Simulation summary

When CoAl₄ in R3̄m is calculated with MEAM (force field), the stiffness matrix element C44 is 48.61 GPa.
We ran DFT (PBE) on the (110) surface of chalcopyrite CuGaS2 in I-42d (7.6 Å film) and found that its electron affinity is 3.99 eV.
When Cu3Au-type PtCu₃ is calculated with DFT (PBEsol) (remark: doubtful), the average band velocity magnitude at EF is 5.123 10⁵ m/s.
When a neutral O interstitial in Ag3AsO4 in P-43n (32-atom cell, from the pure elements) is calculated with DFT (PBEsol), the defect formation enthalpy ΔHf is 1.23 eV.
When a neutral O vacancy defect (site 2 of 5) in MgH₂MoO₅ in P1̄ (36-atom cell) is calculated with DFT (PBEsol), the greatest distance moved by any host atom is 0.599 Å.
We ran DFT (PBE) on Sb at the Sn position in CdSnF₆ in R3̄ (under +3% of biaxial strain in the (0001) plane, 1 in 4) and found that its unit-cell edge length a is 5.812 Å, its unit cell dimension c is 14.61 Å, its mean dopant–neighbour distance over the 6 closest atoms is 2.044 Å and its per-atom volume change ΔV/V0 is 0.927 %.
We ran DFT-LDA on a neutral O vacancy (6-fold site) in Ba3SrTa2O9 in P-3m1 (30-atom cell, from the pure elements) and found that its defect formation enthalpy ΔHf is 6.63 eV.
When ordered Ge₀.₂₅Si₀.₇₅O₂ in Immm is calculated with r2SCAN meta-GGA, the unit-cell edge length a is 5.452 Å, the length of lattice vector b is 5.975 Å and the unit cell dimension c is 6.023 Å.
We ran DFT (PBEsol) on cubic GeTe in Fm-3m and found that its volume per atom is 25.6 A^3/atom. Measurements on GeTe (Fm-3m) find a volume of 26.81 Å³/atom (diffraction).
When the (110) surface of TaNiSi in F-43m (7.9 Å film) is calculated with WC, the electronic DOS in a window of about ±0.2 eV centered on the Fermi energy is 0.403 states/eV per atom.
We ran DFT (PBEsol) on alpha-SnS (010) (8.1 Å film) and found that its ionization potential (IP) is 5.12 eV. As measured, SnS (Pnma) has an ionisation energy of 4.71 eV (single crystal, 300 K, XPS).
When Ta2WN3 in P-62m is calculated with PET-MAD-S 1.6 (machine-learned potential), the formation energy from the elements is -1.02 eV atom⁻¹.
When a neutral lattice vacancy in face-centered cubic Pt (27-atom cell, from the pure elements) is calculated with DFT (PBE) (remark: doubtful: it includes the strain energy of another functional's geometry), the defect formation enthalpy ΔHf is 0.27 eV. Experiment gives Pt (Fm-3m) a vacancy formation energy of 30 kcal/mol (average of experimental values).
We ran DFT (PBEsol) on Mo at the W position in TiWCS in P6̄m2 (1 in 8) and found that its electronic DOS in a window of about ±0.4 eV centered on the Fermi energy is 0.439 states/eV per atom.
We ran DFT (PBEsol) on As at the Te position in a sheet of GaTe (1 in 18) and found that its unit-cell edge length a is 4.060 Å, its thickness between the outermost atoms is 5.032 Å, its mean dopant–neighbour distance over the 3 closest atoms is 2.439 Å and its relative change in area per atom is 0.098 %.
When ordered Cd₀.₇₅Zn₀.₂₅S₀.₅Se₀.₅ (010) in Cm (8.4 Å film) is calculated with DFT (PBE), the mean NN distance is 2.453 Å, the geometric slab thickness excluding atomic radii is 6.887 Å and the minimum atomic pair distance r_min is 2.306 Å.
We ran HSE06@PBE on anatase-type ZrO₂ (110) (7.0 Å film) and found that its calculated lowest direct bandgap is 5.295 eV. Measurements on bulk ZrO2 (monoclinic, P21/c) find a smallest direct gap of 5.3 eV (electron energy loss spectroscopy).
We ran DFT (PBEsol) on FePdAs₂Se₂ in P2₁ and found that its frequency of the lowest Γ-point optical mode (negative values denote imaginary frequencies) is 115.5 1/cm.
We ran DFT-LDA on Cs2PbO3 in Cmcm and found that its calculated band gap Eg is 1.56 eV.
We ran WC on ordered BaZr₀.₅Hf₀.₅O₃ in P4/mmm and found that its calculated band gap Eg is 3.17 eV.
When Pt₂Si (100) in I4/mmm (9.9 Å film) is calculated with DFT (PBEsol), the electronic DOS in a window of about ±0.2 eV centered on the Fermi energy is 0.444 states/eV per atom.
We ran HSE06@PBE on PbSnSSe (112̄0) in R3m (4.2 Å film) and found that its ionization potential (IP) is 5.08 eV.
When ordered In₀.₂₅Ga₀.₇₅Te₀.₅Se₀.₅ in P3m1 is calculated with PBE+D3(BJ), the unit-cell edge length a is 3.993 Å and the unit cell dimension c is 16.61 Å.
When a (100) film of HfZrSi2 (about 11 Å thick (on the ordered crystal's own axes)) is calculated with DFT (PBE), the electronic DOS in a window of about ±0.2 eV centered on the Fermi energy is 0.531 states/eV per atom.
When PbHCl (112̄0) in P6₃/mmc (3.9 Å film) is calculated with DFT (PBE) (remark: doubtful: it includes the strain energy of another functional's geometry), the surface formation energy is 0.07 J m-2.
We ran r2SCAN meta-GGA on ScZnAlO₄ (112̄0) in R3m (8.0 Å film) and found that its electron affinity is 2.44 eV.
We ran MACE-MPA-0 (machine-learned potential) on Ti₂RuAl (110) in P4/mmm (6.6 Å film) and found that its surface formation energy is 1.77 J m-2.
We ran PBE+D3 on α-SnO in P4/nmm and found that its electronic DOS in a window of about ±0.4 eV centered on the Fermi energy is 0.030 states/eV per atom.
When HfSeTe in P3m1 is calculated with DFT-LDA, the electronic DOS in a window of about ±0.2 eV centered on the Fermi energy is 0.238 states/eV per atom and the average band velocity magnitude at EF is 4.218 10⁵ m/s.
We ran MACE-MPA-0 (machine-learned potential) on InBP₂ in R3m and found that its volume per atom is 18.3 A^3/atom.
When ordered SnS₀.₅Se₁.₅ in Cm is calculated with PBE+D3(BJ), the formation energy from the elements is -0.40 eV atom⁻¹.
When Ge at the Si position (next to 6 Ni and 3 Pd) in PdNiSi in P31m (1 in 9) is calculated with PET-OMAD-S (machine-learned potential), the substitution energy is 0.86 eV.